Benchmark for La5NiRe3O16 (P-1)

Curie-Weiss temperature
- calculated, r2SCAN+U: -78 K
- lab: -217 K (pillared perovskite)

Volume
- calculated, r2SCAN+U: 12.87 Å³/atom
- calculated, PBE+U: 13.14 Å³/atom
- lab: 12.87 Å³/atom (diffraction)